Computed values

At the HSE level, trigonal InGaAlP3 (indium gallium aluminum phosphide) (No. 156) shows a calculated minimum direct energy gap of 2.026 eV.

According to HSE, hexagonal PbSrPt2O6 (lead strontium platinum oxide) (No. 187) has a calculated minimum direct energy gap of 2.868 eV.

According to GGA-PBE, tetragonal Ba2ZrS4 (barium zirconium sulfide) (No. 139) ((001)-plane biaxial strain: -0.5%) has a calculated minimum direct energy gap of 0.673 eV.

At the HSE06@PBE level, Ga4AlP5 (Cm) (-1% biaxial strain in the (001) plane) shows a calculated minimum direct energy gap of 2.753 eV.

At the LAK level, hexagonal cadmium selenide shows a calculated minimum direct energy gap of 1.643 eV. In the lab, it shows a band gap of 1.7 eV (300 K).

At the GGA-PBEsol level, WMoO6 (P4cc) (-1.5% biaxial strain in the (100) plane, other dimensions held) shows a calculated minimum direct energy gap of 0.850 eV.

According to GLLB-SC, trigonal Al1 B1 N2 (No. 156) ((0001)-plane biaxial strain: -3%) has a calculated minimum direct energy gap of 5.906 eV.

According to PBE+D3(BJ), rhombohedral As1 B2 Sb1 (No. 160) has a calculated minimum direct energy gap of 1.422 eV.

At the HSE06@PBE level, aluminate sodalite Cd4Al6O12S (-2% [111] uniaxial strain) shows a calculated minimum direct energy gap of 4.286 eV.

According to GW (G₀W₀@PBE), ScInN2 (R-3m) has a calculated minimum direct energy gap of 3.575 eV.

At the HSE06@PBE level, hexagonal lithium sodium sulfate (No. 173) shows a calculated minimum direct energy gap of 6.697 eV.

According to PBE0, epsilon-indium monoselenide (No. 187) has a calculated minimum direct energy gap of 1.599 eV. Experiment gives it a band gap of 1.31 eV (4 K, near-band-edge photoluminescence peak).

At the r2SCAN+D3(BJ)-ATM level, monoclinic As3 Cd2 I1 (No. 15) (biaxially strained by +4.5% in the (001) plane, cell otherwise fixed) shows a calculated minimum direct energy gap of 1.254 eV.

At the GLLB-SC level, monoclinic bismuth titanate (No. 12) shows a calculated minimum direct energy gap of 4.154 eV.

At the HSE06@PBE level, monoclinic Cd2 Pb1 Sn1 Te8 Zn4 (No. 6) (biaxially strained by +2.4% in the (010) plane, cell otherwise fixed) shows a calculated minimum direct energy gap of 1.837 eV.

At the LDA (VWN) level, cubic ordered Sc0.75In0.25N (No. 221) (biaxially strained by -2.4% in the (001) plane, cell otherwise fixed) shows a calculated minimum direct energy gap of 0.561 eV.